{"formula": "Hf2Zr2FeNiAs2", "sg": "Pm", "xc": "DFT-r2SCAN", "average volume per atom [A^3/atom]": 17}
{"formula": "V5W4Ru", "sg": "P4/mmm", "xc": "SevenNet-0 (machine-learned potential)", "average volume per atom [A^3/atom]": 14}
{"formula": "zinc blende ZnS", "sg": "F-43m", "xc": "DFT-PBEsol", "average volume per atom [A^3/atom]": 19, "lab value": "volume 19.84 Å³/atom (diffraction)"}
{"formula": "zircon-type ScAsO4", "sg": "I41/amd", "xc": "DFT-r2SCAN", "average volume per atom [A^3/atom]": 12}
{"formula": "Mg6Pd5Sn", "sg": "Immm", "xc": "DFT-PBEsol", "average volume per atom [A^3/atom]": 17}
{"formula": "MgZnSSe", "sg": "Pm", "xc": "HSEsol", "average volume per atom [A^3/atom]": 22}
{"formula": "Ti5IrGa2", "sg": "I4/mmm", "xc": "r²SCAN+D3(BJ)", "average volume per atom [A^3/atom]": 15}
{"formula": "La4AgPdNi6As8", "sg": "I-42m", "xc": "DFT-PBEsol", "average volume per atom [A^3/atom]": 17}